Computed values

BaGe (barium monogermanide) [No. 63], -2% [001] uniaxial strain; DFT (PBE); volume per atom 33.5 Å³ per atom [observed: unstrained BaGe (Cmcm): volume = 32.45 Å³/atom (diffraction)]
ordered Sn0.2Si0.8C [No. 44], -4.5% (001) biaxial strain, out-of-plane dimension fixed; DFT (PBE); calculated minimum direct band gap 1.005 eV
Ba2LaIrO6 [No. 225]; PW91; net magnetization 0.20 μB per atom
SiO2 (silica) [No. 198]; r2SCAN+D3(BJ); calculated bandgap energy 6.27 eV [observed: SiO2 (amorphous, fused silica): band gap = 9.0 eV (298 K)]